Simulation summary

r2SCAN+U gives Ba<sub>2</sub>Co<sub>2</sub>O<sub>5</sub> (C2, monoclinic) a V/N of 15.7 Å^3/atom.
HSE06 predicts that CuCo<sub>2</sub>O<sub>3</sub> (P3m1, trigonal) has a V/N of 10.5 Å^3/atom.
r2SCAN predicts that Ti<sub>6</sub>Ag<sub>2</sub>Zn (I4/mmm, tetragonal) (spin-restricted) has a V/N of 16.7 Å^3/atom.
r2SCAN+U gives KScTi2O6 (Pmc21) a V/N of 11.1 Å^3/atom.
PBE+U predicts that Li2MnF4 (C2/m) has a V/N of 11.4 Å^3/atom.
r2SCAN predicts that V4AlGeC2 (P-6m2) has a V/N of 11.8 Å^3/atom.
r2SCAN predicts that YbCuPb (P63/mmc) has a V/N of 22.5 Å^3/atom.
r2SCAN predicts that Y<sub>4</sub>Mg<sub>2</sub>Se<sub>3</sub>S<sub>5</sub> (Cm, monoclinic) has a V/N of 25.9 Å^3/atom.
HSE06 gives Lu<sub>2</sub>BeB<sub>2</sub>O<sub>7</sub> (P-42<sub>1</sub>m, tetragonal) a V/N of 9.3 Å^3/atom.
r2SCAN+U gives Li<sub>2</sub>Er<sub>2</sub>Cr<sub>4</sub>O<sub>15</sub> (P1, triclinic) a V/N of 14.6 Å^3/atom.
r2SCAN gives Ba<sub>3</sub>TiTc<sub>2</sub>O<sub>9</sub> (Amm2, orthorhombic) a V/N of 13.1 Å^3/atom.
r2SCAN gives monoclinic F₅RuSr (C2/c) a V/N of 16.6 Å^3/atom.
r2SCAN gives Ni<sub>3</sub>Ge<sub>2</sub>Si (P6<sub>3</sub>/mmc, hexagonal) a V/N of 13.3 Å^3/atom.
r2SCAN0 gives Cs2NaLiF4 (Amm2) a V/N of 18.8 Å^3/atom.
r2SCAN gives EuPdPt (Imma, orthorhombic) a V/N of 19.4 Å^3/atom.
HSEsol gives CdAl2Se4 (R-3m) a V/N of 24.8 Å^3/atom. Experiment gives CdAl2Se4 (I-4) a volume of 25.20 Å³/atom (diffraction).
r2SCAN gives BaTi<sub>2</sub>Se<sub>4</sub> (P-1, triclinic) a V/N of 26.6 Å^3/atom.
r2SCAN predicts that CsBa2NpO6 (P21) has a V/N of 18.9 Å^3/atom.
r2SCAN predicts that Mn<sub>2</sub>VO<sub>4</sub> (P-1, triclinic) has a V/N of 10.9 Å^3/atom.
r2SCAN gives TaV<sub>2</sub>C<sub>2</sub> (P6<sub>3</sub>/mmc, hexagonal) (spin-restricted) a V/N of 11.1 Å^3/atom.
r2SCAN predicts that CeNi<sub>4</sub>Ga (Cmmm, orthorhombic) has a V/N of 14.0 Å^3/atom.
PBE predicts that Sb<sub>2</sub>O<sub>3</sub> (antimony trioxide) (Pnma, orthorhombic) has a V/N of 20.6 Å^3/atom. Experiment gives Sb2O3 (Fd-3m) a volume of 17.34 Å³/atom (diffraction).
PBE predicts that KBr (potassium bromide) (P6<sub>3</sub>/mmc, hexagonal) has a V/N of 46.3 Å^3/atom. In experiments on KBr (Fm-3m), the volume is 35.69 Å³/atom (diffraction).
r2SCAN gives Cs<sub>2</sub>HgMnCl<sub>6</sub> (P4/mmm, tetragonal) a V/N of 28.3 Å^3/atom.
r2SCANh predicts that Ba<sub>2</sub>LaBiO<sub>6</sub> (Fm-3m, cubic) has a V/N of 17.1 Å^3/atom.
r2SCAN predicts that YScGe (R3m, rhombohedral) has a V/N of 27.4 Å^3/atom.
r2SCAN+D4 gives HIO<sub>3</sub> (iodic acid) (P2<sub>1</sub>2<sub>1</sub>2<sub>1</sub>, orthorhombic) a V/N of 12.2 Å^3/atom. Experimentally, it has a volume of 12.59 Å³/atom (diffraction).
PBE gives Cs<sub>5</sub>GdS<sub>4</sub> (R3, rhombohedral) a V/N of 52.9 Å^3/atom.
PBE gives Li<sub>2</sub>AuGe (F-43m, cubic) a V/N of 15.2 Å^3/atom. As measured, it has a volume of 14.68 Å³/atom (diffraction).
r2SCAN+rVV10 predicts that Eu8Cl15F (Pm) has a V/N of 23.8 Å^3/atom.
r2SCAN+rVV10 gives CaRu<sub>2</sub>SiAs (P4/nmm, tetragonal) a V/N of 17.2 Å^3/atom.
r2SCAN gives Y<sub>13</sub>Rh<sub>4</sub>Sb<sub>9</sub>Te<sub>4</sub> (P-1, triclinic) a V/N of 27.8 Å^3/atom.